With DFT (LDA), we obtain for KCu2Se2 (I4/mmm) a V/N of 19.7 Å³/atom. Measurements on KCu2Se2 (Fmmm) find a volume of 21.91 Å³/atom (diffraction).